Computed values

| Crystal | Symmetry | System | Theory | Remark | Result | experiment |
|---|---|---|---|---|---|---|
| HfTiSiGe | Pmmm | Ga substituting for Ge, 25% Ga | PBE | - | density of states N(E) averaged over approximately EF ± 0.4 eV 0.556 states/eV per atom | - |
| orthorhombic Hf3ZnN | Cmcm, #63 | neutral hafnium-site vacancy (14-fold site), simulation box of 30 atoms | PBE | - | density of states N(E) averaged over approximately EF ± 0.4 eV 0.627 states/eV per atom | - |
| trigonal NbWS3Se | P3m1, #156 | substitutional iron impurity at the niobium site, on 1 of 4 sublattice sites | PBE+D3(BJ) | doubtful | density of states N(E) averaged over approximately EF ± 0.4 eV 0.172 states/eV per atom | - |
| tetragonal AuAgSb | P4/nmm, #129 | substitutional nickel impurity at the silver site, on 1 of 8 sublattice sites | PBEsol | - | density of states N(E) averaged over approximately EF ± 0.4 eV 0.347 states/eV per atom | - |
| Ti3W3Al2C4 | P-3m1 | Fe substituting for Al, 16.7% Fe | PBE | - | density of states N(E) averaged over approximately EF ± 0.4 eV 0.399 states/eV per atom; degree of spin polarisation around EF -6.13 %; net μ_spin per cell 3.12 μ_B; largest on-site spin moment 2.695 μ_B | - |
| SnGe2 | P3m1 | - | r2SCAN | - | density of states N(E) averaged over approximately EF ± 0.4 eV 0.057 states/eV per atom | - |
| hexagonal Cu4Zn | P-6m2, #187 | substitutional iron impurity at the copper site (site 4 of 5), x_Fe = 12.5% | rSCAN | doubtful | density of states N(E) averaged over approximately EF ± 0.4 eV 0.377 states/eV per atom; net μ_spin per cell 2.867 μ_B; largest on-site spin moment 2.935 μ_B | - |
| tetragonal nickel | I4/mmm, #139 | ε_biaxial = +1.5%, strain plane (001) | LDA | - | density of states N(E) averaged over approximately EF ± 0.4 eV 1.648 states/eV per atom; degree of spin polarisation around EF -63.27 %; largest on-site spin moment 0.652 μ_B | unstrained Ni (Fm-3m): ordered moment = 0.62 μB (for Ni, neutron scattering) |
| hexagonal ZrWCS | P-6m2, #187 | substitutional tellurium impurity at the sulfur site (next to 6 Zr), on 1 of 8 sublattice sites | PBEsol | - | density of states N(E) averaged over approximately EF ± 0.4 eV 0.422 states/eV per atom | - |
| tetragonal Pt6InSb | P4/mmm, #123 | - | PBE | - | density of states N(E) averaged over approximately EF ± 0.4 eV 0.436 states/eV per atom | - |
| monoclinic Ta2W2Ge3Si5 | Pm, #6 | substitutional aluminum impurity at the silicon site (site 4 of 5), x_Al = 10% | r2SCAN | - | density of states N(E) averaged over approximately EF ± 0.4 eV 0.248 states/eV per atom | - |
| monoclinic HfTi7Si8 | Pm, #6 | neutral silicon-site vacancy (site 3 of 8), simulation box of 32 atoms | r2SCAN+rVV10 | - | density of states N(E) averaged over approximately EF ± 0.4 eV 0.487 states/eV per atom | - |
| Hf2Zr2CN3 | Imm2 | neutral Hf vacancy (next to 2 C and 4 N), 32-atom cell | PBE | - | density of states N(E) averaged over approximately EF ± 0.4 eV 0.222 states/eV per atom | - |
| orthorhombic IrPtSi2(100) surface | Pmn2_1, #31 | 5.3 Å thin film | LDA | - | density of states N(E) averaged over approximately EF ± 0.4 eV 0.429 states/eV per atom | - |
| tetragonal WRuO4 | P-42_1m, #113 | neutral oxygen-site vacancy (next to 1 Ru and 2 W), simulation box of 24 atoms | vdW-DF2 | - | density of states N(E) averaged over approximately EF ± 0.4 eV 0.271 states/eV per atom | - |
| ZrAl3-type Pd3Tl | - | neutral hydrogen in an interstitial position, simulation box of 32 atoms | PBEsol | - | density of states N(E) averaged over approximately EF ± 0.4 eV 0.383 states/eV per atom | - |
| tetragonal Pd2PtNi5 | P4/mmm, #123 | - | PBEsol | - | density of states N(E) averaged over approximately EF ± 0.4 eV 1.500 states/eV per atom; degree of spin polarisation around EF -55.66 %; largest on-site spin moment 0.781 μ_B | - |
| triclinic Zr3Ti10Mo2N15 | P1, #1 | two solute atoms near each other | r2SCAN | - | density of states N(E) averaged over approximately EF ± 0.4 eV 0.377 states/eV per atom | - |
| tetragonal LiBi | P4/mmm, #123 | substitutional zinc impurity at the lithium site, x_Zn = 25% | rev-vdW-DF2 | - | density of states N(E) averaged over approximately EF ± 0.4 eV 0.373 states/eV per atom | - |
| B2 YRh | Pm-3m | neutral Y vacancy, 32-atom cell | PBEsol | - | density of states N(E) averaged over approximately EF ± 0.4 eV 0.448 states/eV per atom | - |
| rhombohedral PdNiSi4 | R-3m, #166 | - | PBE | - | density of states N(E) averaged over approximately EF ± 0.4 eV 0.315 states/eV per atom | - |
| hexagonal Nb2W3C2N3 | P-6m2, #187 | substitutional phosphorus impurity at the carbon site, on 1 of 8 sublattice sites | r2SCAN+rVV10 | - | density of states N(E) averaged over approximately EF ± 0.4 eV 0.243 states/eV per atom | - |
| gamma-molybdenum monocarbide | - | neutral boron in an interstitial position, simulation box of 36 atoms | PBE | - | density of states N(E) averaged over approximately EF ± 0.4 eV 0.191 states/eV per atom | - |
| TaVN2 | P-6 | Sb substituting for Ta (site 2 of 3), 11.1% Sb | PBE | - | density of states N(E) averaged over approximately EF ± 0.4 eV 0.258 states/eV per atom | - |